## α-cristobalite GeO2 in P41212
GGA-PBEsol results
remark: without LO-TO splitting
highest zone-center phonon frequency: 908 cm-1
experiment: GeO2 (rutile-type, P42/mnm): highest zone-centre phonon = 873 cm⁻¹ (300 K, micro-Raman spectroscopy)

## Sr2NaO6Br in Fm-3m
GGA-PBEsol results
remark: without LO-TO splitting
highest zone-center phonon frequency: 714 cm-1

## ZrTiSe4, sheet
GGA-PBE results
remark: without LO-TO splitting
highest zone-center phonon frequency: 274 cm-1

## vacancy-ordered double perovskite Cs2SnCl6 in Fm-3m, -2% biaxial strain in the (001) plane
GGA-PBEsol results
remark: without LO-TO splitting
highest zone-center phonon frequency: 286 cm-1
experiment: unstrained Cs2SnCl6 (vacancy-ordered double perovskite, Fm-3m): highest zone-centre phonon = 308 cm⁻¹ (powder, Raman spectroscopy)

## TiFe2BaO6 in P4/mmm
PET-OMat-S (machine-learned potential) results
remark: without LO-TO splitting
highest zone-center phonon frequency: 717 cm-1

## CdMgSSe in P3m1
r²SCAN results
remark: without LO-TO splitting
highest zone-center phonon frequency: 307 cm-1

## Sn3Zr3N8 in P-6
GGA-PBE results
remark: without LO-TO splitting
highest zone-center phonon frequency: 757 cm-1

## LiHTaNbO6 in R3
MACE-MPA-0 (machine-learned potential) results
remark: without LO-TO splitting
highest zone-center phonon frequency: 1347 cm-1

## CoCaCl5 in C2/c
PET-OMat-S (machine-learned potential) results
remark: without LO-TO splitting
highest zone-center phonon frequency: 330 cm-1

## Ag2Sb2S3Te3 in Cm
MACE-MPA-0 (machine-learned potential) results
remark: without LO-TO splitting
highest zone-center phonon frequency: 311 cm-1

## Ti2LaKO6 in P4/mmm, initial symmetry: Cm (No. 8)
GGA-PBEsol results
remark: without LO-TO splitting
highest zone-center phonon frequency: 737 cm-1

## TeMoO6 in P4/mmm
PET-MAD-S 1.6 (machine-learned potential) results
remark: without LO-TO splitting
highest zone-center phonon frequency: 922 cm-1

## B2 FeCo in Pm-3m
GGA-PBEsol results
remark: without LO-TO splitting
highest zone-center phonon frequency: 258 cm-1

## GaAlIn3Sb5 in Cm
MACE-MPA-0 (machine-learned potential) results
remark: without LO-TO splitting
highest zone-center phonon frequency: 287 cm-1

## ZnMgO2 in R-3m, -1.5% strain applied along the [0001] axis
PBE+U+D3(BJ)-ATM results
remark: without LO-TO splitting
highest zone-center phonon frequency: 544 cm-1

## Pt6FeMn in Fm-3m
PET-OMat-S (machine-learned potential) results
remark: without LO-TO splitting
highest zone-center phonon frequency: 205 cm-1

## K5AgS3 in P-62m, on the lattice of K5AgSe3
PET-MAD-S 1.6 (machine-learned potential) results
remark: without LO-TO splitting
highest zone-center phonon frequency: 238 cm-1

## anhydrous zinc sulfate in F-43m, pressure: 1.5 GPa
GGA-PBEsol results
remark: without LO-TO splitting
highest zone-center phonon frequency: 1155 cm-1

## Co2PtPd in Pmmm
MACE-MPA-0 (machine-learned potential) results
remark: without LO-TO splitting
highest zone-center phonon frequency: 203 cm-1

## rock-salt zinc monoxide, +4.5% (001) biaxial strain, out-of-plane dimension fixed
GGA-PBE results
remark: without LO-TO splitting
highest zone-center phonon frequency: 217 cm-1
experiment: ZnO (P63mc): highest zone-centre phonon = 552 cm⁻¹ (the silent B1 mode, at 10 K, by inelastic neutron scattering, on a single crystal)

## HfTaW2Mo2 in Imm2
PET-MAD-S 1.6 (machine-learned potential) results
remark: without LO-TO splitting
highest zone-center phonon frequency: 323 cm-1

## trigonal trimagnesium diantimonide, ε_biax = -2.25% in the (0001) plane
LDA results
remark: without LO-TO splitting
highest zone-center phonon frequency: 263 cm-1

## Ga2ZnNi in P-3m1
PET-OMat-S (machine-learned potential) results
remark: without LO-TO splitting
highest zone-center phonon frequency: 274 cm-1

## ScInN2 in P4/mmm, +1% uniaxial strain along [001]
PET-MAD-S 1.6 (machine-learned potential) results
remark: without LO-TO splitting
highest zone-center phonon frequency: 500 cm-1